OFR2 gives HfLi4Zn [F-43m] a cell volume per atom of 15.7 Å^3/atom.
PBEsol gives Mg3Y2LuN3O3 [C2/m] a cell volume per atom of 12.3 Å^3/atom.
PET-OMAD-S (machine-learned potential) predicts that A15 Cr3Ir (at a pressure of 15 GPa) has a cell volume per atom of 11.5 Å^3/atom. Experiment gives Cr3Ir (Pm-3n) at ambient pressure a volume of 12.71 Å³/atom (diffraction).
BLYP predicts that rock-salt TaC (uniaxially strained by +0.8% along [110]) has a cell volume per atom of 11.7 Å^3/atom. Experiment gives unstrained TaC (Fm-3m) a volume of 11.04 Å³/atom (diffraction).
LDA gives ordered TiRhAs0.25P0.75 [P-43m] a cell volume per atom of 15.4 Å^3/atom.
PBEsol predicts that TiCu2Ga5 [I4/mmm] (+0.5% biaxial strain in the (001) plane) has a cell volume per atom of 14.4 Å^3/atom.
PET-OMat-S (machine-learned potential) predicts that Ni5Sn [Cmmm] has a cell volume per atom of 12.2 Å^3/atom.
r2SCAN gives WMoSi3C5 [R3m] (-4.5% biaxial strain in the (0001) plane) a cell volume per atom of 10.6 Å^3/atom.